DFT results

Calculations on chalcopyrite MgSnAs2 in I-42d with HSE06 yield a calculated band gap of 1.26 eV.
Calculations on tetragonal SrScSb in I4/mmm with revTPSS (remark: doubtful: it includes the strain energy of another functional's geometry) yield a formation energy of -0.87 eV per atom.
With LDA, we obtain for cubic ZnS (+1% uniaxial deformation along [110]) a volume of 18.5 Å³ per atom. In the lab, unstrained ZnS (F-43m) shows a volume of 19.09 Å³/atom (diffraction).
With HSE06, we obtain for tetragonal Hf₂GaBi₃ in P4̄m2 ((001)-plane biaxial strain: -4.5%, cell clamped out of plane) a calculated band gap of 0.00 eV.
Calculations on cubic KAgRbIrH₆ in F4̄3m with HSE06 yield a mean electron effective mass of 0.78 electron masses.
Calculations on tetragonal Cs₂ZrBr₅I in I4mm with PBEsol yield a volume of 36.5 Å³ per atom.
With PET-OMat-S (machine-learned potential), we obtain for LiIrS2 in P3m1 a lowest optical phonon at the zone centre (negative if imaginary) of 132.8 cm⁻¹.
With r²SCAN+rVV10, we obtain for trigonal Au₂CrO₂ in P3̄m1 ((0001) biaxial strain, ε = +0.5%) a spin polarisation near the Fermi level of 85.44 %, a largest spin moment on one atom of 2.413 μB, an energy relative to the unstrained cell of 0.567 meV/atom and a mean in-plane stress, positive in tension of 1.469 GPa.
Calculations on triclinic KCdSbBr₅Cl in P1 with SCAN+rVV10 (remark: doubtful: it includes the strain energy of another functional's geometry) yield an energy of mixing from KCdSbCl6 and KCdSbBr6 in the P312 structure of -0.680 meV/atom.
Calculations on orthorhombic Li₂AgAuZrS₄ in I222 with TM yield a volume of 21.1 Å³ per atom.
Calculations on hexagonal SrAuSb in P6̄m2 (+0.8% uniaxial deformation along [112̄0]) with BEEF-vdW yield a volume of 29.8 Å³ per atom. In experiments on unstrained SrAuSb (P63/mmc), the volume is 27.40 Å³/atom (diffraction).
Calculations on MgSc2Sn in P4/mmm with PET-OMat-S (machine-learned potential) yield a formation energy of -0.42 eV per atom.
Calculations on Cu2Sn in Fm-3m with LDA (remark: without LO-TO splitting) yield a highest zone-center phonon frequency of 207 cm⁻¹.
Calculations on Ba3As2P4N8O6 in P-1 (-1.2% uniaxial strain along [001]) with PBEsol yield a volume of 13.5 Å³ per atom.
Calculations on cubic Rb₂HgSe in Fm3̄m (in the Cs₂HgSe lattice) with M06-SX yield a calculated band gap of 2.48 eV.
Calculations on trigonal CsHgInF₆ in P312 with LDA yield a calculated smallest direct gap of 2.870 eV.
Calculations on tetragonal AgAu₅Cd₂ in I4/mmm with PBEsol yield a density of states within about 0.2 eV of the Fermi level of 0.297 states/eV per atom.
With HISS, we obtain for orthorhombic Ti₃In in Fmmm (remark: doubtful: the average over energy may be far from the value at the Fermi level itself, and can even change the other way) a density of states within about 0.4 eV of the Fermi level of 0.588 states/eV per atom.
With BLYP+U+D3(BJ), we obtain for monoclinic CuAg₂C₃N₃Se₃ in Cm a hole mass (harmonic mean over directions) of 0.531 m_e.
Calculations on trigonal Ga₅AlAs₄Sb₂ in P3m1 with r2SCAN (remark: without LO-TO splitting) yield a highest zone-center phonon frequency of 336 cm⁻¹.
With PBEsol, we obtain for hexagonal Ti₂PtLiIn₂ in P6̄m2 a resistivity times mean free path, ρλ (in the basal plane) of 33.49 10⁻¹⁶ Ω m², a resistivity times mean free path, ρλ (along c) of 5.628 10⁻¹⁶ Ω m², a Poisson's ratio (Hill average) of 0.333, a longitudinal speed of sound in a polycrystal of 4.488 km/s, a transverse speed of sound in a polycrystal of 2.248 km/s and an elastic Debye temperature of 291.9 K.
Calculations on Ta5Sn in Cmmm with r2SCAN yield a formation energy of -0.04 eV per atom.
Calculations on moissanite-6H (SiC) (P = 5 GPa) with HSE06 yield a calculated smallest direct gap of 4.159 eV. Experimentally, SiC (3C, F-43m) at ambient pressure has a smallest direct gap of 6.0 eV (298 K).
With r²SCAN-L, we obtain for In7Al in Fm-3m a volume of 25.8 Å³ per atom.